compound & symmetry & case & theory & remark & result & lab value \\
\hline
NaBa4B3N6 & Im-3m & - & GGA-PBE & - & V/N 17.9 Å3/atom & volume 17.72 Å³/atom (diffraction) \\
Zn$_4$CsP$_3$ & P4/mmm, no. 123 & gap: HSE06, wavelength: 589, thickness: 500 & r2SCAN with independent particles and HSE06's gap & - & IPA optical dielectric constant 8.69 & - \\
Ru2ReGa & Fm-3m & - & r2SCAN meta-GGA & - & G 111 GPa; tensile modulus 292 GPa & - \\
Cs$_2$GeClF$_5$ & I4mm, no. 107 & - & r2SCAN+rVV10 & - & magnetic moment 0.00 μB per atom & - \\
ZrNb4Be2Si & Fmm2 & no spin & r2SCAN meta-GGA & - & formation enthalpy -0.34 eV/atom & - \\
Ir$_2$Pb$_3$Ca$_3$O$_{12}$ & P1, no. 1 & - & r2SCAN meta-GGA & - & maximum local magnetic moment 0.97 μB; saturation magnetic polarisation J$_s$ 0.00 T; modulus of the electron spin polarization P(E$_F$) 4 % & - \\
Hg$_2$MoP$_2$S$_2$ & P3m1, no. 156 & - & r2SCAN+rVV10 & - & density ρ 7.02 g/cm^3; E$_{coh}$ per atom 3.35 eV/atom & - \\
IrTi$_3$N & Pm$\bar{3}$m, no. 221 & - & r2SCAN meta-GGA & - & density ρ 8.64 g/cm^3; energy above the lowest-energy combination of other phases 48 meV/atom; E$_{coh}$ per atom 6.41 eV/atom; total density of states (TDOS) at E$_F$ 0.59 per eV per atom & - \\
La$_2$CsI$_5$ & I4/mcm, no. 140 & - & HSE06+D3 & - & magnetic moment 0.00 μB per atom & - \\
MnO$_2$ & R$\bar{3}$m, no. 166 & - & r2SCAN+U & the magnetic order is undecided & maximum local magnetic moment 2.71 μB; energy advantage of parallel spin alignment over the best alternative arrangement 0.0 meV per magnetic atom & MnO2 (P42/mnm): ordered moment 2.34 μB (for Mn) \\
Na2TiBr6 & R-3 & - & r2SCAN+rVV10 & - & density ρ 3.76 g/cm^3; energy above the lowest-energy combination of other phases 16 meV/atom; E$_{coh}$ per atom 3.30 eV/atom & - \\
NaNO$_2$ & Imm2, no. 44 & - & r2SCANh & - & formation enthalpy -0.92 eV/atom & formation enthalpy -0.9293 eV/atom (298.15 K, evaluated value quoted from National Bureau of Standards Technical Note 270) \\